Al(001), slab thickness = 22.1 Å by DFT (r2SCAN) → work function 4.35 eV [experiment: work function = 4.41 eV (fcc, (001) face)]
KHg$_2$, (110)-oriented slab, ~11 Å thick by DFT (r2SCAN) → work function 2.70 eV
SnGe2S2Se3Te, sheet by DFT (PBE) → work function 5.47 eV
fluorite-type PtAl2 [Fm-3m], (110) surface, 8.4 Å film by DFT (PBE) → work function 4.47 eV
Pt$_3$NiSi$_4$(010) [P2$_1$/m, no. 11], slab thickness = 8.8 Å by r2SCAN+rVV10 → work function 5.03 eV
BaZrTe$_6$ [Amm2, no. 38], two-dimensional (2D) nanosheet, 2 monolayers by vdW-DF-cx (remark: doubtful) → work function 4.50 eV
NbTaO$_4$ [Cm, no. 8], two-dimensional (2D) nanosheet, 2 monolayers by DFT (LDA) → work function 7.30 eV
Ir$_5$CoAl$_6$(010) [Cmmm, no. 65], slab thickness = 19.1 Å by DFT (LDA) (remark: doubtful) → work function 5.14 eV
LiCuIn$_4$(100) [I422, no. 97], slab thickness = 6.7 Å by DFT (PBE) → work function 3.96 eV
δ′-LiAl$_3$(111), slab thickness = 11.6 Å by DFT (PBE) → work function 3.98 eV
LiC$_{12}$ [P6/mmm, no. 191], two-dimensional (2D) nanosheet, 1-layer by PBE+D3(BJ) → work function 3.33 eV
1T'-MoTe$_2$, two-dimensional (2D) nanosheet, 3 monolayers by rev-vdW-DF2 → work function 4.50 eV [experiment: MoTe2 (1T' (monoclinic), P21/m): work function = 4.5 eV (film, UPS)]